With DFT-r2SCAN, we obtain for a neutral In vacancy (site 4 of 6) in In6PAs2Sb3 (space group Cm) (24-atom cell) a mean outward shift of the defect site's first shell of neighbours of -0.153 Å and a largest shift of a host atom of 0.440 Å.
With HISS, we obtain for the (001) facet of YCu4P2 (space group #136) (film thickness 9.4 Å) a work function of 3.8 eV.
With HISS, we obtain for the (11-20) facet of Sc4C2F (space group #166) (film thickness 4.9 Å) (remark: doubtful: it includes the strain energy of another functional's geometry) a surface energy of 1.9 J/m2.
Calculations on Zn2GaPN4 (space group #82) with DFT (LDA) (remark: doubtful: it includes the strain energy of another functional's geometry) yield a formation energy of -0.8 eV/atom.
With DFT (LDA), we obtain for W_V (site 1 of 2) in TaV3Mo4 (space group #47) (substitution level 1/12) a density of states within about 0.4 eV of the Fermi level of 0.773 states/eV per atom.
With DFT-r2SCAN, we obtain for SrCeN2 (space group #166) a lattice constant a of 3.638 Å, a lattice constant c of 17.95 Å, a density of 6.194 g/cm³, a mean distance to the nearest neighbour of 2.513 Å and a shortest distance between two atoms of 2.439 Å. In experiments on it, a = 3.622, c = 17.958 Å (diffraction).
With MACE-MPA-0 (machine-learned potential), we obtain for HgPbSSe (space group #10) a volume of 36 Å³/atom.
Calculations on Sn_P in BaAuP (space group #194) (12.5% Sn doping) with DFT-PBEsol yield a density of states within about 0.4 eV of the Fermi level of 0.245 states/eV per atom.
Calculations on Mg2Zn4Se4TeS (space group #8) with vdW-DF2 yield an electron effective mass of 0.13 m_e.
Calculations on the (001) surface of AuIn (space group Cmcm) (10.7 Å film) with DFT-HSE06 yield a work function of 4.3 eV.
With DFT (LDA), we obtain for Au substituting for Pd in PdAl (space group P213) (1 in 16) (remark: doubtful: it includes the strain energy of another functional's geometry) a substitution energy of 0.7 eV.
With BEEF-vdW, we obtain for the (001) surface of HfCoSi (space group Pnma) (10.5 Å film) a density of states within about 0.2 eV of the Fermi level of 0.870 states/eV per atom.
With DFT-r2SCAN, we obtain for a film, in (110) orientation, of NbCu2 (slab thickness ca. 10 Å, Miller indices {100} in the underlying cubic lattice, Ru substitution at the outermost Cu positions) a computed band gap of 0.0 eV.
With DFT-PBEsol, we obtain for a film, in (100) orientation, of CaAgCuSi2 (~8 Å thick) a density of states within about 0.2 eV of the Fermi level of 0.350 states/eV per atom.
With DFT-PBEsol, we obtain for Au4In3Sb (space group #8) a computed band gap of 0.0 eV.
With DFT-r2SCAN, we obtain for HfW3Pd4Si4 (space group Pm) a formation energy of -0.4 eV/atom.
Calculations on neutral H_i in GaAl3N4 (space group #121) (40-atom supercell) with DFT-r2SCAN yield a computed widest gap near the Fermi level of 3.887 eV and a computed gap between filled and empty levels of 0.000 eV. When Al0.75Ga0.25N (alloy, wurtzite, P63mc) is measured, the band gap is 5.25 eV (film, 300 K, deep-UV photoluminescence).
With DFT-PBEsol, we obtain for SbGaS2Te (space group #9) (remark: without LO-TO splitting) a highest zone-center phonon of 356 cm-1.
With DFT-r2SCAN, we obtain for a two-dimensional structure of NbMoSe4 (space group #12) (3L) a work function of 5.7 eV.
Calculations on HfPtPd2 (space group #139) with DFT-PBEsol yield a density of states within about 0.2 eV of the Fermi level of 0.406 states/eV per atom, a mean Fermi velocity of 4.405 10⁵ m/s, a shear modulus (Hill average) of 89.85 GPa, a Young's modulus (Hill average) of 236.6 GPa, an elastic constant C11 of 292.8 GPa and an elastic constant C12 of 182.6 GPa.
With r2SCAN+D3(BJ), we obtain for Ag_Ta in TaS2 (space group #166) (substitution level 1/8) a substitution energy of 4.2 eV.
Calculations on Au_Pt in Hf6PtSn (space group #200) (substitution level 1/4) with DFT-r2SCAN yield a substitution energy of 0.9 eV.
Calculations on Zn_Ga in GaAlTe2 (space group #187) (substitution level 1/8) with DFT (LDA) (remark: doubtful) yield a net spin moment of the cell of 0.000 μB and a largest spin moment on one atom of 0.000 μB.
With DFT-HSE06, we obtain for the (110) facet of MgSn2Sb2 (space group #36) (film thickness 9.1 Å) a computed smallest direct gap of 0.423 eV.
Calculations on Zn_Sn in Ba2Ga3Sn (space group #25) (substitution level 1/4) with DFT-PBEsol yield a substitution energy of 1.0 eV.
Calculations on the (110) facet of Mn2FeAs (space group #216) (film thickness 8.0 Å) with DFT-PBEsol (remark: doubtful) yield a density of states within about 0.2 eV of the Fermi level of 0.829 states/eV per atom, a spin polarisation near the Fermi level of 46.52 % and a largest spin moment on one atom of 3.050 μB.
Calculations on Sc3Ir2In3 (space group P-62m) with DFT-r2SCAN yield a lattice constant a of 7.451 Å, a lattice constant c of 3.291 Å, a density of 9.064 g/cm³, a mean distance to the nearest neighbour of 2.826 Å and a shortest distance between two atoms of 2.769 Å.
With HSE12, we obtain for Mg3MnO4 (space group #139) (remark: not the ground state) a largest spin moment on one atom of 4.404 μB.
Calculations on In2SeS (space group P1) with vdW-DF3-opt2 (remark: doubtful: it includes the strain energy of another functional's geometry) yield an energy of mixing from InSe and InS in the C2/m structure of 6.400 meV/atom.
Calculations on Ca4AuAgN2 (space group #38) with DFT-r2SCAN yield a volume of 20 Å³/atom.
Calculations on Cu_Zn (site 3 of 3) in Ba2PdZn4Ge3 (space group #21) (substitution level 1/12) with DFT-HSE06 (remark: doubtful: it includes the strain energy of another functional's geometry) yield a substitution energy of 0.3 eV.
With DFT-PBEsol, we obtain for a two-dimensional structure of ZnBi2F12 an electron affinity of 8.0 eV.